[MS2] xenotime TmPO4: cell volume per atom = 11.4 Å³ per atom; vs measured: volume 11.62 Å³/atom (diffraction)
[rVV10] chalcopyrite-type ZnSiP2: a-axis length = 5.437 angstrom, c lattice constant = 10.576 angstrom; vs measured: a = 5.4, c = 10.44 Å
[optB88-vdW] PbFeO(BO3) (Pnma, No. 62): spin moment of iron = 3.41 μB
[MS2] YFe3 (R-3m, No. 166): magnetic moment = 1.40 Bohr magnetons per atom; vs measured: saturation moment per atom 1.33 μB (2 K, SQUID magnetometry)
[DFT (r2SCAN)] CaBi2 (Cmcm): a-axis length = 4.784 angstrom, length of lattice vector b = 17.467 angstrom, c lattice constant = 4.490 angstrom; vs measured: a = 4.697, b = 17.069, c = 4.613 Å (diffraction, on the paper's own axes)
[HSE06, corrected for spin-orbit coupling] alpha-Ta5Si3 (I4/mcm): heat of formation = -0.75 eV atom⁻¹; vs measured: formation enthalpy -76 kcal/mol, or -0.412 eV/atom (298 K)
[hybrid DFT (HSE06)] Sc2Al (P63/mmc): heat of formation = -0.38 eV atom⁻¹
[r²SCAN+rVV10] tetragonal Fe2B (I4/mcm): cell volume per atom = 9.1 Å³ per atom; vs measured: volume 9.24 Å³/atom (diffraction)
[DFT (LDA)] AlI3 (P21/c, No. 14): heat of formation = -0.59 eV atom⁻¹; vs measured: formation enthalpy -75.2 kcal/mol (298 K)
[DFT-PBE] HgTe (F-43m): zone-center TO phonon frequency = 96.5 cm-1; vs measured: zone-centre TO phonon 14.6 meV (zincblende, 4 K)
[DFT-PBEsol] YAg2 (I4/mmm, No. 139): c lattice constant = 9.114 angstrom; vs measured: a = 3.701, c = 9.201 Å (MoSi2 type)
[DFT (LDA)] LiN3 (C2/m, No. 12): cell volume per atom = 9.8 Å³ per atom
[LAK] perovskite GdScO3 (remark: in its own antiferromagnetic order): magnetic moment = 0.00 Bohr magnetons per atom
[PBE0] chalcopyrite CuGaS2 (remark: of the electrons alone, at long wavelengths): optical index n = 2.50, optical anisotropy Δn = 0.00229; vs measured: refractive index 2.67 (chalcopyrite), size of the birefringence 0.0057 (ne < no)
[r²SCANh] perovskite KMgF3 (Pm-3m) (remark: of the electrons alone, at long wavelengths): optical index n = 1.41, optical anisotropy Δn = 0.000; vs measured: refractive index 1.404 (at 632.8 nm)
[rVV10] matlockite-type BaClF (P4/nmm): cell volume per atom = 23.4 Å³ per atom; vs measured: volume 23.25 Å³/atom (diffraction)
[r²SCAN+D3] YRh2 (Fd-3m, No. 227): cell volume per atom = 17.3 Å³ per atom; vs measured: volume 17.49 Å³/atom (diffraction)
[vdW-DF-cx] 1T-VSe2 (P-3m1): heat of formation = -0.72 eV atom⁻¹
[r²SCAN+D3] RuIn3 (P42/mnm, No. 136): cell volume per atom = 22.2 Å³ per atom
[r²SCAN+rVV10] LiYbW2O8 (P2/c): a-axis length = 4.953 angstrom, length of lattice vector b = 5.796 angstrom, c lattice constant = 10.785 angstrom, angle between the a and c axes = 114.47 °
[r²SCAN+rVV10] AlB2-type CrB2: heat of formation = -0.36 eV atom⁻¹; vs measured: formation enthalpy -119.4 kJ/mol (298 K, solute-solvent drop calorimetry)
[r²SCAN+D4] fct FePt: heat of formation = -0.33 eV atom⁻¹; vs measured: formation enthalpy -45.9 kJ/mol (give or take 0.02)
[RPA] HgCl2 (Pnma, No. 62), on the r2SCAN+rVV10 structure: heat of formation = -0.75 eV atom⁻¹; vs measured: formation enthalpy -53.6 kcal/mol (298 K)
[r²SCANh] K2PdSe10 (Pbam): calculated Eg = 1.71 eV
[vdW-DF-cx] NbFeSb half-Heusler: heat of formation = -0.37 eV atom⁻¹
[B3LYP] lead hexaferrite (PbFe12O19): cell volume per atom = 11.1 Å³ per atom; vs measured: volume 10.44 Å³/atom (diffraction)
[vdW-DF2] anglesite (PbSO4) (Pnma, No. 62): cell volume per atom = 14.4 Å³ per atom
[BLYP] chalcopyrite CuFeS2: cell volume per atom = 19.1 Å³ per atom; vs measured: volume 18.22 Å³/atom (diffraction)
[HSEsol] B1 LiBr: orientation-averaged shear modulus G = 19.3 GPa, isotropic Young's modulus = 47.5 GPa, polycrystalline Poisson's ratio ν = 0.228, second-order elastic constant C11 = 51.8 GPa, second-order elastic constant C12 = 17.7 GPa, second-order elastic constant C13 = 17.7 GPa; vs measured: shear modulus 15.06 GPa (rock salt, 295 K, Hill average of single-crystal elastic constants, ultrasonic pulse), Young's modulus 37.67 GPa (NaCl structure, polycrystal, 298 K, Voigt-Reuss-Hill average of single-crystal constants, from single-crystal elastic constants), Poisson's ratio 0.256 (298 K, isotropic value quoted from compiled elastic data), C11 39.4 GPa (single crystal, 298 K), C12 18.8 GPa (rock salt, single crystal)
[AM05] Ag2MoI4O14 (C2/c, No. 15): a-axis length = 12.378 angstrom, length of lattice vector b = 5.753 angstrom, c lattice constant = 17.474 angstrom, angle between the a and c axes = 98.43 °
[HSEsol] Heusler Rh2MnSn (Fm-3m, No. 225): spin moment of rhodium = 0.49 μB, spin moment of manganese = 4.18 μB
[optB86b-vdW] ScAlO3 perovskite: bulk modulus B = 217 GPa; vs measured: bulk modulus 232 GPa (orthorhombic perovskite, 298 K)